r²SCAN gives C5HfWZr3 in R3m, No. 160 a lattice constant a of 3.263 Å and a lattice constant c of 40.04 Å. r²SCAN gives AgAu2Nb in P4/mmm, No. 123 a lattice constant a of 2.900 Å, a lattice constant c of 8.259 Å, a density of 14.22 g/cm³, a mean distance to the nearest neighbour of 2.888 Å and a shortest distance between two atoms of 2.884 Å. r²SCAN gives AgRuScY in P4mm, No. 99 a lattice constant a of 3.335 Å, a lattice constant c of 7.155 Å, a density of 7.152 g/cm³, a mean distance to the nearest neighbour of 2.861 Å and a shortest distance between two atoms of 2.767 Å. r²SCAN gives Na substituting for Co in B2 CoGa in Pm-3m (1 in 16) (remark: doubtful) a lattice constant a of 2.876 Å and a mean distance from the doped site to its 8 nearest neighbours of 2.585 Å. PBEsol gives a two-dimensional (2D) nanosheet of F2O2U a lattice constant a of 4.191 Å and a height between the outermost atoms of 3.510 Å. In the lab, CaSi2O5 (P-1) shows a = 7.243, b = 7.546, c = 6.501 Å (single crystal, single-crystal X-ray diffraction, on the paper's own axes). HSE06 predicts that CaSi2O5 in P-1 has a lattice constant a of 6.559 Å, a lattice constant b of 7.240 Å and a lattice constant c of 7.557 Å. r²SCAN gives Hg3MgTe5Zn in Cm, No. 8 a lattice constant a of 7.907 Å, a lattice constant b of 4.565 Å and a lattice constant c of 18.88 Å. r²SCAN gives Sb substituting for Sn in BaPtGaSn2 in I4mm (25% Sb) a lattice constant a of 4.800 Å, a lattice constant c of 10.96 Å, a mean distance from the doped site to its 4 nearest neighbours of 2.852 Å and a change in volume per atom of 0.064 %. r²SCAN predicts that Sn4SiGe5 in Cm has a lattice constant a of 14.08 Å, a lattice constant b of 4.239 Å and a lattice constant c of 10.44 Å. PBEsol gives La substituting for Pu in PuGa6 in P4/nbm (1 in 4) (remark: not the ground state) a lattice constant a of 5.879 Å, a lattice constant c of 7.608 Å, a mean distance from the doped site to its 12 nearest neighbours of 3.189 Å and a change in volume per atom of 1.544 %. r²SCAN gives a Mn atom occupying a Co lattice site (6-fold site) in CoCuNb in Amm2, No. 38 (1/12 substitution) a lattice constant a of 7.958 Å, a lattice constant b of 4.774 Å, a lattice constant c of 8.487 Å, a mean distance from the doped site to its 6 nearest neighbours of 2.457 Å and a change in volume per atom of 0.631 %. r²SCAN predicts that Co substituting for Fe in FeIr3 in Pm-3m (1 in 8) has a lattice constant a of 3.810 Å, a mean distance from the doped site to its 12 nearest neighbours of 2.682 Å and a change in volume per atom of -0.123 %.